First-principles data

SnK₂Se₃ [P1̄], -1.5% biaxial strain parallel to (001), zero out-of-plane strain; RS-DDH; computed smallest valence-to-conduction band gap at the same k-point: 3.209 eV
zinc-blende GaN [F-43m], -1.6% biaxial strain in the (001) plane; r²SCANh; computed smallest valence-to-conduction band gap at the same k-point: 2.893 eV; vs measured: unstrained GaN (cubic, F-43m): band gap 3.3 eV
ZnBaTe₂O₇ [Ama2], under 7.5 GPa pressure; DD-r²SCANH; computed smallest valence-to-conduction band gap at the same k-point: 4.547 eV
Mg₂SeTe [I4̄2d], under 1.5 GPa pressure; HSE06 hybrid DFT; computed smallest valence-to-conduction band gap at the same k-point: 3.370 eV
Cd₂Pb₄S₃Se₃ [C2/m], +1.5% axial strain in the [010] direction; r2SCAN meta-GGA; computed smallest valence-to-conduction band gap at the same k-point: 0.837 eV
GeSi₅C₆ [P4̄m2], lattice fixed to that of SnSi₅C₆; M11; computed smallest valence-to-conduction band gap at the same k-point: 7.054 eV
Bi₂SrO₄ [C2/m], +2% axial strain in the [001] direction; RS-DDH+SOC; computed smallest valence-to-conduction band gap at the same k-point: 4.193 eV
BaHSCl [P6₃mc]; GGA-PBEsol; computed smallest valence-to-conduction band gap at the same k-point: 3.450 eV
Zn₆MgO₇ [R3m]; HSE06 hybrid DFT; computed smallest valence-to-conduction band gap at the same k-point: 2.596 eV
V₂ScYO₈ [I4̄]; HSEsol; computed smallest valence-to-conduction band gap at the same k-point: 4.080 eV
Ba3V2O8 [R-3m]; B1WC; computed smallest valence-to-conduction band gap at the same k-point: 5.419 eV; vs measured: band gap 3.8 eV (powder, diffuse reflectance)
Si₃Ge₂Sn [I4̄m2], -1.2% axial strain in the [001] direction; HSE06 hybrid DFT; computed smallest valence-to-conduction band gap at the same k-point: 0.751 eV; total energy per atom referenced to zero strain: 1.116 meV atom⁻¹; stress along the uniaxial loading direction (positive for tension): -1.262 GPa